formula & space group & case & theory & remark & result & experiment \\
\hline
AgBiOSe (101) surface & P4/nmm, #129 & 7.3-Å-thick slab & r²SCAN+D3(BJ)-ATM & - & calculated band gap 0.6 eV & bulk AgBiOSe (P4/nmm): band gap 0.95 eV (powder, diffuse reflectance) \\
Fe4ZnGa & C2/m & (100) surface, 10.5 Å film & PBEsol+DMFT & - & largest lasting moment of a d shell in the paramagnet 2.419 μB; largest instantaneous moment of a d shell 2.645 μB & - \\
In$_{6}$GaAs$_{2}$Sb$_{5}$ & R3m, #160 & Al$_{\mathrm{In}}$ defect (site 4 of 6), doped with 16.7% aluminum & r²SCANh & - & calculated gap between filled and empty levels 0.019 eV & - \\
Sr$_{2}$B$_{2}$S$_{5}$ & P1, #1 & B$_{\mathrm{S}}^{0}$ defect (site 3 of 5), periodic cell with 36 atoms & vdW-DF2 & - & net spin moment of the cell 1 μB; largest spin moment on one atom 0.180 μB & - \\
gadolinium nickel oxide (GdNiO$_{3}$) & R$\bar{3}$c, #167 & - & DFT-PBEsol & doubtful & density of states within about 0.4 eV of the Fermi level 0.298 states/eV per atom & - \\
rubidium copper gold chloride (Rb$_{2}$CuAuCl$_{6}$) & I4/mmm, #139 & - & r²SCAN+D4 & - & calculated widest gap near the Fermi level 1.910 eV & - \\
Bi$_{2}$SeS$_{3}$ & Cm, #8 & - & HSE06+D3 & - & density 6.575 g/cm³; mean distance to the nearest neighbour 2.458 Å; lattice constant a 16.09 Å; lattice constant b 4.049 Å; lattice constant c 11.61 Å; β of the conventional cell 127.6 ° & - \\
Ag$_{2}$SiS$_{3}$ & Cmc2$_{1}$, #36 & - & DFT (LDA) & - & calculated widest gap near the Fermi level 1.025 eV; calculated gap between filled and empty levels 1.025 eV & - \\
magnesium yttrium bismuth oxide (Mg$_{2}$YBiO$_{6}$) & R3, #146 & V$_{\mathrm{Y}}^{0}$ defect, 40-atom host supercell, chemical potentials taken from the elemental phases & hybrid DFT (HSE06) & doubtful: it includes the strain energy of another functional's geometry & formation energy 14.1 eV & - \\
tungsten molybdenum telluride (WMoTe$_{4}$) & - & Cr$_{\mathrm{W}}$ defect in a sheet, on 1 of 6 sublattice sites & PET-OMat-S (machine-learned potential) & - & substitution energy -0.1 eV & - \\
cubic CaSiO3 perovskite & Pm-3m & Y substituting for Ca, 25% Y & DFT-PBEsol & doubtful & net spin moment of the cell 0.219 μB; largest spin moment on one atom 0.061 μB & - \\
Sn$_{3}$Ge$_{4}$Si$_{5}$ & P1, #1 & V$_{\mathrm{Si}}^{0}$ defect (next to 2 Ge, 1 Si and 1 Sn), 24-atom host supercell, chemical potentials taken from the elemental phases & hybrid DFT (HSE06) & doubtful: it includes the strain energy of another functional's geometry & formation energy 2.3 eV & - \\
sodium niobium oxide (NaNbO$_{3}$) & Pmc2$_{1}$, #26 & V$_{\mathrm{O}}^{0}$ defect (site 2 of 4), 40-atom host supercell, chemical potentials taken from the elemental phases & DFT (r2SCAN) & doubtful: a label or description may not fit the structure that was computed & formation energy 5.8 eV & - \\
BaPtIrGe2 & I-4m2 & neutral Ba vacancy, 25-atom cell & DFT (r2SCAN) & - & mean outward shift of the defect site's first shell of neighbours -0.027 Å; largest shift of a host atom 0.149 Å & - \\
Pt-Ag compound Pt$_{2}$Ag$_{5}$ & C2/m, #12 & - & MACE-MPA-0 (machine-learned potential) & - & volume 17 Å³ per atom & - \\
lanthanum gold oxide (LaAuO) & R$\bar{3}$m, #166 & (11$\bar{2}$0)-oriented surface, 6.1-Å-thick slab & r²SCAN+D3(BJ)-ATM & - & ionization energy 3.6 eV & - \\
ZrS$_{2}$Br$_{2}$ & P$\bar{1}$, #2 & sheet, number of layers: 4 & rev-vdW-DF2 & doubtful: the cell may not be fully relaxed & hole mass (harmonic mean over directions) 2.340 m_e & - \\
Fe-Pt compound FePt$_{3}$ & I4/mmm, #139 & - & N12 & - & calculated band gap 0.0 eV & - \\
Y$_{3}$PdNiCuAl$_{3}$ & P3, #143 & Ni$_{\mathrm{i}}^{0}$ defect, 27-atom host supercell, chemical potentials taken from the elemental phases & hybrid DFT (HSE06) & doubtful: it includes the strain energy of another functional's geometry & formation energy 0.9 eV & - \\
NiB & Cmcm & (001) surface, 10.4 Å film & r²SCAN+rVV10 & - & density of states within about 0.2 eV of the Fermi level 0.270 states/eV per atom & - \\
FePtNi2 & I4/mmm & (100) surface, 3.6 Å film & DFT-PBEsol & - & work function 5.0 eV & - \\
ZnCd$_{3}$Ge$_{2}$Pb$_{2}$As$_{8}$ & C2, #5 & - & PET-MAD-S 1.6 (machine-learned potential) & - & volume 27 Å³ per atom & - \\
magnesium zinc oxide (Mg$_{2}$ZnO$_{3}$) & P4/nmm, #129 & (001)-oriented surface, 12.7-Å-thick slab & rigid-ion Morse (force field) & - & surface energy 1.0 J/m² & - \\
silver rhodium fluoride (AgRhF$_{4}$) & P2$_{1}$/c, #14 & Co$_{\mathrm{Rh}}$ defect, on 1 of 4 sublattice sites & PBEsol+DMFT & - & largest lasting moment of a d shell in the paramagnet 2.877 μB; largest instantaneous moment of a d shell 2.899 μB & - \\
Mg-In-Al compound Mg$_{5}$In$_{4}$Al & P4/mmm, #123 & - & DFT-PBEsol & - & bulk modulus 47 GPa & - \\
Mg$_{2}$SbAsSe$_{6}$ & R3, #146 & - & r²SCAN+D3(BJ) & - & electron effective mass 0.53 electron masses & - \\
Mn-Fe-Co compound Mn$_{2}$Fe$_{5}$Co & R3m, #160 & Ni$_{\mathrm{Fe}}$ defect (site 5 of 5), doped with 5% nickel & DFT-PBEsol & doubtful: the cells may be in different spin or electronic states, so their differences needn't come from the stated change & density of states within about 0.4 eV of the Fermi level 1.362 states/eV per atom; net spin moment of the cell 7.816 μB & - \\
BaSrLa2CoTe2O12 & R3 & - & hybrid DFT (HSE06) & - & density 6.553 g/cm³; mean distance to the nearest neighbour 2.059 Å; lattice constant a 5.687 Å; lattice constant c 27.39 Å; mean distance from Ba to its 6 nearest neighbours 2.735 Å; mean distance from Sr to its 6 nearest neighbours 2.595 Å & - \\
Mg$_{2}$Zn$_{4}$S$_{3}$Se$_{3}$ & Pm, #6 & Zn$_{\mathrm{i}}^{0}$ defect, 24-atom host supercell, chemical potentials taken from the elemental phases & DFT (r2SCAN) & - & formation energy 3.0 eV & - \\
MgZn3C4N8 & R-3m & - & hybrid DFT (HSE06) & - & formation energy -0.2 eV per atom & - \\
ZrTi3Zn8 & P3m1 & neutral Ti vacancy (next to 4 Ti and 12 Zn), 36-atom cell, from the pure elements & DFT (r2SCAN) & - & formation energy 2.5 eV & - \\
Cd$_{5}$S$_{4}$Se (100) surface & I$\bar{4}$, #82 & 4.6-Å-thick slab & HISS+SOC & doubtful: it includes the strain energy of another functional's geometry & surface energy 0.7 J/m² & - \\